Calculated properties

We ran HSE06 hybrid DFT on LaAsS (Pnma) and found that its calculated minimum direct band gap is 0.72 eV and its bandgap calculated with spin–orbit coupling (SOC) is 0.61 eV.
When the (100) face of YNi4In (F-43m, #216) is calculated with PET-MAD, the ΔE_ads of undissociated NH3 (relaxed and computed with an ML potential) is -1.08 eV.
When Cs2MgGeTe2Se2 (P-42_1m, #113) is calculated with HSE06+D3, the atomic volume is 33 Å³/atom.
We ran HSEsol on Ag15Cd8Ge8BSe32 (P1, #1) and found that its mass density is 5.82 g/cc.
We ran HSE06 hybrid DFT on ZnTe (Pa-3, #205) and found that its calculated minimum direct band gap is 1.31 eV and its bandgap calculated with spin–orbit coupling (SOC) is 1.03 eV. In experiments on ZnTe (F-43m), the band gap is 2.39 eV (2 K). In experiments on ZnTe (sphalerite, F-43m), the band gap is 2.25 eV (at Γ).
We ran r2SCAN+U on NaCa3CeV3O13 (P1, #1) and found that its shear modulus is 35 GPa and its Young's modulus of elasticity is 90 GPa.
We ran r2SCAN meta-GGA on the (01-12) face of W6TeI10 (R32, #155) and found that its molecular H2 adsorption energy (DFT, r2SCAN) is -0.42 eV.
When the (01-12) face of Tl3Sb3O11 (R-3, #148) is calculated with r2SCAN meta-GGA (remark: perhaps lowered by a distortion), the surface energy σ is 0.8 J m⁻².